DFT results

crystal & symmetry & measured & theory & result \\
\hline
alpha-quartz SiO2 & P3221 & SiO2 (P42/mnm): optical gap = 8.75 eV (single crystal, 290 K, optical absorption threshold) & DFT-HSE06 & calculated direct band gap 8.08 eV \\
V2CrMnSi & R3m & - & DFT-HSE06 & calculated direct band gap 0.63 eV \\
BaThO3 (barium thorium oxide) & Pnma & BaThO3 (cubic perovskite, Pm-3m): density = 7.63 g/cm³ (theoretical density) & DFT-HSE06 & calculated direct band gap 5.55 eV; crystallographic density Dx 7.64 g/cc; energy relative to competing phases 12 meV/atom \\
Y4Zr3O12 & C2/m & - & DFT-HSE06 & calculated direct band gap 4.87 eV; calculated band-gap energy (incl. SOC) 4.79 eV \\